Calculated properties

| Crystal | Symmetry | Case | Functional | Remark | Theoretical band gap [eV] | experiment |
|---|---|---|---|---|---|---|
| trigonal ordered Ge0.75Si0.25 | P-3m1 | +1% biaxial strain in the (11-20) plane | GFN1-xTB (tight binding) | - | 0.00 | - |
| orthorhombic ordered Sn0.5Ge0.5O2 | Pnc2 | - | PBEsol | - | 1.34 | - |
| cubic boron arsenide | F-43m | - | PBE | - | 1.21 | band gap = 1.82 eV (zincblende) |
| TaVN2 | P-6 | +1.5% uniaxial strain along [0001] | rev-vdW-DF2 | - | 0.00 | - |
| orthorhombic ordered Hg0.2Zn0.8Se0.8Te0.2 | Imm2 | -2.4% biaxial strain in the (001) plane | PBE | - | 0.31 | - |
| tetragonal NbWCr2N2 | P4/nmm | P4/nmm order with 50% unlike pairs | PBE | - | 0.00 | - |
| trigonal SbNbS4 | P3m1 | on the lattice of SbVS4 | PBE+D3(BJ) | - | 0.00 | - |
| SnGe3Se4 | Pm | - | GLLB-SC | - | 1.15 | - |
| rhombohedral cuprous chromite | R-3m | - | PBEsol | not the ground state | 0.88 | band gap = 3.2 eV |
| MgGeI4 | - | ultrathin sheet | HSE06 | - | 3.17 | - |
| tetragonal KLaZr2O6 | P4/mmm | on the lattice of KLaTi2O6 | LDA | - | 2.91 | - |
| cubic silicon nitride | - | - | PBE0 | - | 5.38 | band gap = 4.8 eV (c (cubic)) |
| hexagonal NbMoN2 | P-6m2 | at 7.5 GPa | PBEsol | - | 0.00 | - |
| hexagonal AlB5P6 | P-62m | - | PBE+D3 | - | 0.38 | - |
| MgZnSSe | P3m1 | - | HSE06@PBE | - | 2.93 | - |
| rhombohedral W3Fe | R-3m | - | vdW-DF-C09 | - | 0.00 | - |
| Hf3NbS8 | P2/m | -1.5% uniaxial strain along [010] | r2SCAN+D3(BJ) | - | 0.00 | - |
| GeBiSbTe4 | P2 | -2.4% biaxial strain in the (001) plane | PBE | - | 0.00 | unstrained GeBiSbTe4 (trigonal, R-3m): band gap = 0.2 eV |
| pyrophanite (manganese titanate) | R-3 | -3% biaxial strain in the (0001) plane | PBE | - | 1.00 | - |
| cinnabar cadmium telluride | P3_121 | on the lattice of HgTe | GLLB-SC | - | 0.71 | unstrained CdTe (F-43m): band gap = 1.44 eV |
| W3AlC2 | P63/mmc | +1.5% biaxial strain in the (0001) plane | PBE | - | 0.00 | - |
| aluminum antimonide | - | ultrathin sheet | PBEsol | - | 0.00 | - |
| orthorhombic tin selenide | Cmcm | -1.5% uniaxial strain along [100] | HSE06@PBE | - | 0.67 | unstrained SnSe (orthorhombic distorted rock salt): band gap = 0.9 eV (300 K, indirect) |
| tetragonal HfTa2Nb2N5 | I4mm | +1.6% biaxial strain in the (001) plane | PBEsol | - | 0.00 | - |
| tetragonal silica | I4_1/amd | - | HSEsol | - | 8.11 | SiO2 (phase not stated): band gap = 9.0 eV (indirect) |
| tetragonal ordered Ba0.5Sr0.5TiO3 | P4/mmm | - | PBEsol | - | 1.84 | Ba0.5Sr0.5TiO3 (alloy, Pm-3m): optical gap = 3.96 eV (film) |
| Sr2Pt5Zn5 | Amm2 | on the lattice of Sr2Pt5Cd5 | PBE | - | 0.00 | - |
| orthorhombic In2BP2As | Imm2 | - | PBE0@PBE | - | 1.58 | - |
| BaW6O18 | P6mm | +3% biaxial strain in the (0001) plane, other dimensions held | PBEsol | - | 0.00 | - |
| trigonal AgCuAl | P3m1 | at 6 GPa | PBEsol | - | 0.00 | - |
| h-boron nitride | - | -1% uniaxial strain along [11-20] | GW (G0W0@PBE) | - | 5.12 | unstrained BN (hexagonal, P63/mmc): band gap = 6.4 eV (approximate) |
| rhombohedral Sc2BiAlO6 | R3 | on the lattice of Sc2BiFeO6 | PBE | - | 3.01 | - |